Relaxed structures from a DFT study of interstitial Ru in MoTe2 (P63/mmc)

They can include metastable forms and reference structures, such as a clean host or a free molecule. Learned potentials proposed many of the starting structures, and made any amorphous part.

A periodic cell (Mo18RuTe36, charge -1, net moment 3 μB), relaxed in DD-RSH-CAM with forces of up to 0.26 eV/Å left:
55
Lattice="10.6266 0 0 5.3133 9.2029 0 0 0 14.1809" pbc="T T T"
Te 5.372 0.919 1.601
Te 8.937 7.11 1.64
Te 12.339 7.188 1.588
Te 1.968 0.82 1.663
Te 10.551 4.111 1.709
Te 8.809 1.039 1.798
Te 7.076 4.06 1.797
Te 3.42 4.041 1.863
Te 5.271 7.205 1.855
Ru 10.684 0.763 3.535
Mo 3.755 1.798 3.529
Mo 6.896 1.935 3.529
Mo 11.973 2.767 3.532
Mo 5.279 5.087 3.53
Mo 8.858 5.247 3.53
Mo 12.207 5.401 3.532
Mo 7.309 8.041 3.53
Mo 10.667 8.148 3.529
Mo 13.871 8.092 3.53
Te 3.422 4.041 5.199
Te 5.271 7.207 5.205
Te 8.806 1.041 5.265
Te 7.077 4.06 5.261
Te 1.97 0.821 5.401
Te 10.549 4.114 5.352
Te 8.938 7.11 5.418
Te 5.371 0.92 5.458
Te 12.339 7.19 5.472
Te 3.543 2.035 8.845
Te 7.086 2.036 8.846
Te 10.632 2.029 8.844
Te 5.303 5.099 8.833
Te 8.848 5.093 8.844
Te 12.395 5.099 8.844
Te 7.079 8.154 8.846
Te 14.168 8.171 8.84
Te 10.622 8.167 8.851
Mo 1.779 1.006 10.618
Mo 5.319 1.018 10.619
Mo 8.863 1.014 10.619
Mo 3.544 4.083 10.619
Mo 7.077 4.085 10.62
Mo 10.629 4.08 10.619
Mo 5.308 7.141 10.618
Mo 8.855 7.138 10.619
Mo 12.404 7.148 10.618
Te 3.543 2.034 12.394
Te 7.088 2.035 12.394
Te 10.632 2.029 12.393
Te 5.303 5.101 12.404
Te 8.849 5.092 12.396
Te 12.395 5.099 12.394
Te 7.079 8.154 12.39
Te 10.624 8.165 12.387
Te 14.168 8.17 12.396

A periodic cell (Mo18RuTe36, charge -1, net moment 1 μB), relaxed in DD-RSH-CAM:
55
Lattice="10.6266 0 0 5.3133 9.2029 0 0 0 14.1809" pbc="T T T"
Te 5.398 0.94 1.641
Te 12.335 7.183 1.588
Te 1.973 0.816 1.661
Te 7.035 4.086 1.75
Te 10.544 4.114 1.711
Te 8.947 7.084 1.67
Te 8.807 1.019 1.804
Te 3.411 4.039 1.869
Te 5.275 7.208 1.855
Ru 10.696 0.755 3.535
Mo 3.758 1.797 3.529
Mo 6.963 2.045 3.529
Mo 11.98 2.767 3.532
Mo 5.294 5.098 3.529
Mo 8.791 5.163 3.53
Mo 12.186 5.402 3.531
Mo 7.32 8.039 3.529
Mo 10.664 8.142 3.529
Mo 13.889 8.081 3.529
Te 3.413 4.04 5.191
Te 5.275 7.21 5.204
Te 8.803 1.019 5.258
Te 7.035 4.085 5.309
Te 1.976 0.816 5.401
Te 5.397 0.939 5.418
Te 10.543 4.116 5.35
Te 8.947 7.084 5.388
Te 12.334 7.184 5.47
Te 3.544 2.034 8.845
Te 7.087 2.037 8.846
Te 10.632 2.029 8.843
Te 5.303 5.1 8.834
Te 8.849 5.094 8.844
Te 12.394 5.098 8.843
Te 7.08 8.155 8.847
Te 14.166 8.17 8.84
Te 10.623 8.169 8.851
Mo 1.778 1.007 10.619
Mo 5.318 1.018 10.62
Mo 8.863 1.013 10.619
Mo 3.543 4.082 10.62
Mo 7.077 4.086 10.621
Mo 10.628 4.079 10.619
Mo 5.307 7.142 10.618
Mo 8.856 7.139 10.62
Mo 12.402 7.148 10.619
Te 3.544 2.034 12.395
Te 7.088 2.035 12.395
Te 10.632 2.028 12.395
Te 5.302 5.102 12.404
Te 8.85 5.093 12.396
Te 12.394 5.098 12.395
Te 7.079 8.155 12.392
Te 10.623 8.167 12.388
Te 14.167 8.169 12.396
